(110) full-Heusler Co₂FeSi surface
functional: RPBE
E_ads(H) from RPBE: -0.57 eV
DFT-RPBE CH₃ adsorption energy: 0.69 eV
ΔE_H* − ΔE_CH₃* from RPBE: -1.26 eV

Li2Ba2Ge3 [Cmcm]
functional: DFT-PBE
cell volume per atom: 26.5 Å³/atom

CoNiGaGe [No. 4]
functional: DFT-r2SCAN
ΔHf: -0.21 eV per atom

Ru₂Rh₂Al₃Sn₂ [No. 65]
functional: DFT-r2SCAN
magnetization M: 0.00 Bohr magnetons per atom

CsTlSnCl₆ [No. 216]
functional: mBJ
calculated Eg^dir − Eg (mBJ): 0.23 eV

CsCeTe₄ [No. 125]
functional: r2SCAN+rVV10
maximum local magnetic moment: 0.98 Bohr magnetons
magnetization: 0.00 T
lowest energy among non-FM spin configurations, referenced to FM: -2 meV per magnetic atom

HgNbO₃ [No. 2]
functional: r2SCAN+rVV10
ΔHf: -2.16 eV per atom

Si–Si in GaN
functional: HSE06 with charge correction, and PBE+U band edges corrected to HSE06
defect level position above Ev: 1.595 eV
luminescence energy E_lum: 1.33 eV

WS₂–MoS₂ mixed crystal with 30% MoS₂ and Ta impurities at a density of 10^20.6 cm⁻³ (growth conditions: 1100 °C, anion share 0.7)
functional: VASP (PBEsol with hybrid band edges)
log10 hole carrier concentration (cm-3): 20.60
supersaturation (μ − μ_sat): 0.0160 eV

Sr₂(PO₄)I [No. 14]
functional: DFT-r2SCAN
calculated band gap Eg: 4.94 eV

yavapaiite-type BaSn(PO₄)₂
functional: DFT-HSE06
calculated band gap Eg: 5.94 eV
lab value: optical gap = 3.65 eV (UV absorption edge, UV-Vis absorption)

Ruddlesden–Popper Sr₃Ti₂O₇
functional: DFT-r2SCAN
ΔHf: -3.41 eV per atom

BaPbTi₂O₆ [No. 25]
functional: DFT-HSE06
calculated band gap Eg: 3.40 eV

delafossite CuTaN2 [R-3m], (01-12) surface
functional: r2SCAN+rVV10
surface formation energy: 1.12 J/m2

LiCu2P [P-3m1], (0001) surface
functional: DFT-r2SCAN
E_vac − EF: 1.60 eV

Si: silicon with 1 C and 2 In added, and 2 Si removed, structure 4bcfcd
functional: our DFT code (PBEsol)
E_rel (start = 0): -1.23 eV

Ca2NdNi4 [R-3m], face: (0 0 1)
functional: a learned potential, on slabs that it relaxed and DFT didn't
Wulff-averaged surface energy from slabs optimized by a machine learning interatomic potential without DFT relaxation: 0.77 J/m2
surface area share of the dominant form in the equilibrium morphology (slabs relaxed by ML potential, not DFT): 52 %
flatness of the Wulff construction from slabs optimized with a machine-learned interatomic potential and not with DFT: 2.67
equilibrium morphology elongation (slabs optimised with an ML potential, not with DFT): 1
sphericity Ψ of the Wulff construction from slabs optimized with a machine-learned interatomic potential and not with DFT: 0.80
A({001})/A_total in the Wulff construction (slabs relaxed by MLIP only, not DFT): 52 %

NaYTiO₄ [No. 113], missing Na atom
functional: r2SCAN+rVV10, against HSE06's band edges
donor transition level below the conduction band minimum: 3.26 eV
defect acceptor level above the valence band edge: 1.03 eV
depth of the defect's deepest level from the nearer band edge: 1.03 eV

crystal of silicon grown at 900 °C with boron impurities at a density of 10^19.4 cm⁻³
functional: VASP (PBEsol with hybrid band edges)
remark: an upper limit
log₁₀(compensating charge density/cm⁻³): 12

LaPtSi₃ [No. 107]
functional: DFT-r2SCAN
cell volume per atom: 18.4 Å³/atom

CsYRu₄As₄ [No. 123]
functional: DFT-PBE
cell volume per atom: 21.5 Å³/atom

BaCa₄Te₅ [No. 166]
functional: r2SCAN+rVV10
cell volume per atom: 34.0 Å³/atom

orthorhombic barium indium oxide
functional: DFT-HSE06
calculated band gap Eg: 2.19 eV
lab value: optical gap = 2.94 eV (at an unstated temperature, by diffuse reflectance spectroscopy, on a polycrystal)

NaAs₄O₆Cl [No. 8]
functional: vdW-DF3-opt2
ΔHf: -1.39 eV per atom